Simulation summary

- Te$_{4}$Ti$_{5}$ (I4/m, #87), at 1.5 GPa: PBEsol volume 20.2 Å³ per atom; vs lab value: Te4Ti5 (I4/m) at ambient pressure: volume = 21.65 Å³/atom (diffraction)
- InN$_{4}$ScY$_{2}$ (Cmmm, #65): LMBJ electron effective mass 0.40 electron masses
- orthorhombic AlKO$_{2}$, +1.6% biaxial strain in the (001) plane: PBEsol energy relative to the unstrained cell 2.135 meV/atom, mean in-plane stress, positive in tension 1.483 GPa
- C$_{20}$H$_{20}$AsF$_{6}$O$_{4}$S$_{12}$ (P$\bar{1}$, #2): OFR2 density of states within about 0.4 eV of the Fermi level 0.073 states/eV per atom
- C$_{3}$Si$_{4}$Sn$_{7}$ (R3m, #160): PET-OMat-S (machine-learned potential) (remark: without LO-TO splitting) highest zone-center phonon 752 cm⁻¹
- CoCr2Se4 (C2/m): PBEsol volume 17.2 Å³ per atom
- Mn$_{13}$Sn$_{3}$ (Pm$\bar{3}$m, #221): PBEsol (remark: doubtful) formation energy 0.14 eV per atom
- monoclinic BaBiO$_{3}$ (C2/m, #12), +4.5% uniaxial strain along [001], other dimensions held: PBEsol energy relative to the unstrained cell 19.71 meV/atom, uniaxial stress, positive in tension 8.446 GPa
- In3TiSn2O6 (C2/c): HSE06 magnetic moment 0.08 μB per atom
- TiP (I41md): SevenNet-l3i5 (machine-learned potential) volume 15.4 Å³ per atom
- CaGeMg (P$\bar{6}$2m, #189), +2.4% uniaxial strain along [0001], other dimensions held: PBE0 (remark: doubtful: the run may have ended in a false, metastable or unconverged electronic or spin state) onset of strong absorption (10 per μm) 1.942 eV, reflectance at 589 nm 55.16 %, refractive index at 589 nm 6.462, extinction coefficient at 589 nm 1.402, refractive index at 193 nm 1.051, extinction coefficient at 193 nm 2.004
- Ba$_{2}$O$_{6}$SnTi (Fm$\bar{3}$m, #225): PBEsol volume 13.3 Å³ per atom
- CoFe$_{3}$Mn (I4mm, #107): MEAM (force field) bulk modulus 177 GPa
- Sr2CoN2O8 (C2/m): HSE06 volume 13.1 Å³ per atom
- Co$_{3}$Rh$_{5}$ (P4/mmm, #123), on the lattice of Co3Pd5: HSE06 calculated band gap 0.00 eV
- Mo$_{3}$S$_{2}$Te$_{6}$W (Imm2, #44), +1.5% biaxial strain in the (010) plane: r2SCAN+rVV10 lattice constant a 3.495 Å, lattice constant b 28.06 Å, lattice constant c 6.029 Å, density 7.311 g/cm³, mean distance to the nearest neighbour 2.629 Å, shortest distance from Mo to its first shell of neighbours 2.444 Å
- SrMgSn2O6 (R3): MACE-MPA-0 (machine-learned potential) volume 13.2 Å³ per atom
- LaO$_{6}$Rh$_{2}$ (P$\bar{3}$1m, #162), +1.2% biaxial strain in the (10-10) plane: PBEsol density of states within about 0.2 eV of the Fermi level 0.550 states/eV per atom, spin polarisation near the Fermi level -5.81 %, largest spin moment on one atom 0.735 μB, energy relative to the unstrained cell 1.579 meV/atom, mean in-plane stress, positive in tension 1.888 GPa
- LaScSe$_{3}$ (P2$_{1}$/m, #11): HSE06 (remark: without LO-TO splitting) highest zone-center phonon 310 cm⁻¹
- CuNdNi$_{4}$ (Cmmm, #65), -1.5% biaxial strain in the (001) plane: PBEsol volume 13.2 Å³ per atom
- Mn5Rh (P4/mmm): optB86b-vdW (remark: doubtful: it includes the strain energy of another functional's geometry) formation energy 0.55 eV per atom
- Ba$_{2}$CdO$_{3}$ (I4/mmm, #139), on the lattice of Sr2CdO3: vdW-DF-C09 calculated smallest direct gap 2.106 eV
- Mo2WGe2 (P4/mbm): SOGGA formation energy 0.07 eV per atom
- GePd$_{7}$ (Fm$\bar{3}$m, #225), +2.4% biaxial strain in the (001) plane: optPBE-vdW volume 15.6 Å³ per atom